DFT results

Within PBEsol, RbNaTe (P4/nmm, #129) is found to have a B_0 of 17 GPa.

Within HSE06, HfNi₂Si₂ (I4/mmm, #139) (at 10 GPa) is found to have an average volume per atom of 12.7 Å3/atom.

Within TM, Ca₂Ir₂GaSi (P4mm, #99) (remark: doubtful: it includes the strain energy of another functional's geometry) is found to have a ΔE_f of -0.69 eV/atom.

WAlS₄ (Cmmm, #65) (+5.4% shear strain between [100] and [001]) was studied in HSE06, where its lowest optical phonon frequency at Γ (imaginary shown as negative) equals -214.8 cm^-1.

Within LAK, LaAgCuAl₃ (P6̄m2, #187) (on the lattice of LaAgCuZn3) is found to have a calculated band gap of 0.00 eV.

As measured, NiS2 (Pa-3) has a formation enthalpy of -133.89 kJ/mol, or -0.46255 eV/atom (298 K). Within r2SCAN+rVV10, NiS₂ (Pnnm, #58) is found to have a ΔE_f of -0.42 eV/atom.

Within AM05, La2Pt2Zn (C2/m) is found to have a density of states within about 0.4 eV of the Fermi energy of 0.684 states/eV per atom.

Within r²SCAN, BeCd₃Se₄ (I4̄2m, #121) is found to have a lattice parameter a of 5.896 Å, a c lattice constant of 11.67 Å, a mass density of 5.422 g/cm^3 and a mean nearest-neighbor separation of 2.407 Å.

ordered Si₀.₅Ge₀.₅N (Pmn2₁, #31) was studied in PBEsol, where its hole conductivity effective mass (directional harmonic mean) equals 0.359 mₑ, its polycrystalline shear modulus in the Voigt-Reuss-Hill approximation equals 68.01 GPa, its polycrystalline Young's modulus (Hill) equals 174.7 GPa, its frequency of the highest optical mode at Γ in the computed cell equals 962.2 cm^-1, its mixing energy relative to SiN and GeN in the Pnnm structure equals -17.43 meV per atom and its Poisson's ratio (Voigt–Reuss–Hill average) equals 0.285.

Within r²SCAN, Cs₃Ag₃P₂ (R3̄m, #166) (remark: without LO-TO splitting) is found to have a highest Γ-point phonon frequency of 299 cm^-1.

In₃Al₃As₂Sb₄ (P3m1, #156) (on the lattice of In3Al3P2Sb4) was studied in r²SCAN, where its lowest optical phonon frequency at Γ (imaginary shown as negative) equals 25.68 cm^-1.

Within TPSS, AlIn3NP2As (Pm) is found to have a density of states within about 0.4 eV of the Fermi energy of 0.076 states/eV per atom.

Within PBE0, Au₂GeO₃ (Cc, #9) is found to have a calculated E_g^dir of 2.450 eV.

AcLuS₃ (Cmcm, #63) was studied in HSE06, where its lattice parameter a equals 4.003 Å, its b-axis lattice constant equals 12.80 Å, its c lattice constant equals 9.670 Å, its mass density equals 6.676 g/cm^3, its mean nearest-neighbor separation equals 2.724 Å and its mean bond length at the S site for 2-fold coordination equals 2.691 Å.

Within MS-B86bl, Y₃RhAl₃Sn₂ (P6̄2m, #189) is found to have a density of states within about 0.2 eV of the Fermi energy of 0.272 states/eV per atom.

In experiments on unstrained Ga2O3 (C2/m), the volume is 10.44 Å³/atom (273 K, diffraction). Within r²SCAN, Rh2O3(II)-type Ga₂O₃ (+1% biaxial strain in the (100) plane) is found to have an average volume per atom of 9.5 Å3/atom.